Calculated properties

formula, symmetry, case, expt., functional, remark, result
Pb2Li2S3, "C2/m, monoclinic", -, -, LC-ωPBE, without LO-TO splitting, top zone-centre optical mode 411 1/cm
CuAgNiCo, "Pmm2, orthorhombic", -, -, PBEsol, -, net spin moment 0.5 μ_B/atom
InAl2GaO6, Cm, -, -, LDA, -, conduction-band effective mass 0.30 m0
Al2GaN3, "I-4m2, tetragonal", -1% (001) biaxial strain, "Al2GaN3 (alloy, P63mc): band gap = 4.87 eV (film, optical transmittance and reflectance)", PBEsol, -, theoretical band gap 3.1 eV
CuNiRhZr, "Pmmm, orthorhombic", uniaxially strained by +3% along [001], -, WC, -, theoretical band gap 0.0 eV
Hf2ZrSSe5, "P3m1, trigonal", -, -, r2SCAN+rVV10, doubtful: it includes the strain energy of another functional's geometry, E_form -1.6 eV per atom
ZnTa5, "P-62m, hexagonal", -, -, HSE06, without LO-TO splitting, top zone-centre optical mode 186 1/cm
Zr3GeO8, "I-42m, tetragonal", +2% (110) biaxial strain, -, PBEsol, without LO-TO splitting, top zone-centre optical mode 732 1/cm